| formula | space group | case | theory | result | lab value |
|---|---|---|---|---|---|
| Zr2BC | R-3m | Nb substituting for Zr, 1 in 14 | DFT-PBE | near-Fermi-level density of states (DOS, window half-width ≈ 0.4 eV) 0.370 states/eV per atom | - |
| NbWTe4 | P-6m2 | neutral lithium interstitial defect, 24-atom simulation cell | rev-vdW-DF2 | maximum host-atom displacement 0.154 angstrom | - |
| AlGa$_2$N$_3$(11$\bar{2}$0) surface | P3m1 | 6.4 Å thin film | DFT-HSE06 | electron affinity 3.57 eV | - |
| alpha-SnO | P4/nmm | sheet, 4 layers | rev-vdW-DF2 | cleavage energy 0.42 J/m2 | - |
| GaCuSSe(010) surface | Cc | 3.8 Å thin film | DFT-PBEsol | ionization potential 5.70 eV | - |
| ordered InP$_{0.8}$As$_{0.2}$(11$\bar{2}$0) surface | R3m | 8.5 Å thin film | DFT-r2SCAN | γ$_{surf}$ 0.66 J/m2 | - |
| SnSi3 | Cm | - | PET-OMat-S (machine-learned potential) | atomic volume 23.9 Å3/atom | - |
| CuIr(11$\bar{2}$0) surface | R$\bar{3}$m | 4.0 Å thin film | vdW-DF-cx | E$_{vac}$ − E$_F$ 4.39 eV | - |
| SnGeO4 | Pnc2 | neutral Ge-on-Sn antisite, 24-atom cell, from the pure elements | DFT (LDA) | E$_f$ -0.11 eV | - |
| C15 Fe$_2$Hf | - | Mn substitutional on Fe, substituted fraction x = 1/16 | DFT-PBE | near-Fermi-level density of states (DOS, window half-width ≈ 0.4 eV) 0.773 states/eV per atom; spin polarization ratio near the Fermi energy 0.07 %; total spin moment m$_s$ of the cell 26.04 Bohr magnetons; largest atomic spin magnetic moment 1.974 Bohr magnetons | - |
| TaSi$_3$C$_4$ | P3m1 | - | RPBE | near-Fermi-level density of states (DOS, window half-width ≈ 0.4 eV) 0.223 states/eV per atom | - |
| Sn4S5Se3 | R3m | Ga substituting for Sn (next to 4 S and 2 Se), 25% Ga | PBEsol+D3(BJ) | calculated width of the largest electronic gap close to E$_F$ 0.238 eV; calculated occupied-unoccupied gap 0.000 eV | undoped SnS1.25Se0.75 (alloy, P-3m1): optical gap 1.71 eV (300 K, piezoreflectance) |